Simulation summary

La1 O7 Ta1 Y2 (Cmcm), (110) surface plane, terminated by a half layer of O over 2 O and Y, from the bulk band edges / HSE06 / IP 7.10 eV
tripotassium sodium disulfate (P-3m1), (0001) surface plane, terminated by a half layer of K over O, from the bulk band edges / r²SCAN / IP 6.42 eV
La(H2PO2)3 (P-1), (001) surface, ending in H2P over O, from the bulk band edges / HSE06 / IP 7.58 eV
Be2 Ge1 O7 Y2 (P-42_1m), (101) surface plane, terminated by Y over O, from the bulk band edges / HSE06 / IP 7.52 eV
ordered inverse spinel magnesium orthostannate (P4_122), (001) surface plane, terminated by a half layer of Mg over MgSnO4, from the bulk band edges / r²SCAN / IP 6.58 eV
potassium indium diphosphate (P2_1/c), (001) surface plane, terminated by a half layer of O over O, from the bulk band edges / HSE06 / IP 8.59 eV
Hf2 Ru3 Sb2 (R3m), (01-15) surface plane, terminated by Sb over Ru and Hf, from the bulk band edges / HSE06 / IP 4.04 eV
Er2Mn2O7 (Fd-3m), (211) surface, ending in half a plane of ErMn over 2 O, from the bulk band edges / r2SCAN+U (remark: 4f levels left out) / IP 6.18 eV
yttrium oxynitrate (Pcca), (010) surface plane, terminated by O over N, from the bulk band edges / HSE06 / IP 8.99 eV
spinel tin nitride (Fd-3m), (111) surface plane, terminated by a half layer of Sn over Sn and 3 N, from the bulk band edges / HSE06 / IP 6.04 eV; vs measured: Sn3N4 (Fd-3m): ionisation energy = 5.9 eV (film)
Ge7Si9 (Pm), (210) surface, ending in Ge7Si9 over Ge7Si9, from the bulk band edges / r²SCAN / IP 4.88 eV
In6TeO12 (R-3), (0001) surface, ending in 3 O over 3 O and 3 In, from the bulk band edges / r²SCAN / IP 7.39 eV
stannite copper cadmium germanium selenide, (110) surface plane, terminated by CdGeSe2 over Se, from the bulk band edges / HSE06 / IP 5.61 eV
BaO3 (Aea2), (011) surface, ending in half a plane of O over half a plane of Ba and O, from the bulk band edges / HSE06 / IP 4.75 eV
Ag1 Br2 Cs1 (Cmcm), (021) surface plane, terminated by Cs over Br, from the bulk band edges / r2SCAN+rVV10 / IP 5.33 eV
Cl6 Ho1 Na3 (P2_1/c), (001) surface plane, terminated by NaCl over Cl, from the bulk band edges / HSE06 (remark: 4f levels left out) / IP 8.13 eV
Gd2W4O15 (P21/c), (010) surface, ending in half a plane of O over O, O, W, O, half a plane of O and W, from the bulk band edges / r²SCAN / IP 9.22 eV
Sn2TeSe3 (Pm), (20-1) surface, ending in Se over Te, from the bulk band edges / HSE06 / IP 5.72 eV
Be1 Cd1 Ge2 P4 (I-4), (100) surface plane, terminated by a half layer of P over P, from the bulk band edges / HSE06 / IP 5.53 eV
barium zincate (P3_121), (10-10) surface plane, terminated by O over BaZn, from the bulk band edges / r²SCAN / IP 4.50 eV
Ho1 Na1 Se2 (R-3m), (10-14) surface plane, terminated by Ho1 Na1 Se2 over Ho1 Na1 Se2, from the bulk band edges / r2SCAN+rVV10 (remark: 4f levels left out) / IP 5.27 eV
half-Heusler ScAuSn (F-43m), (311) surface, ending in half a plane of Au over Sn, from the bulk band edges / r²SCAN / IP 4.23 eV
Ag2AlBS4 (I-4), (110) surface, ending in S over AgAl, from the bulk band edges / HSE06 / IP 6.51 eV
ZnSnP2 (P-4m2), (100) surface, ending in half a plane of SnP over ZnP, from the bulk band edges / r²SCAN / IP 5.20 eV; vs measured: ZnSnP2 (I-42d): ionisation energy = 5.2 eV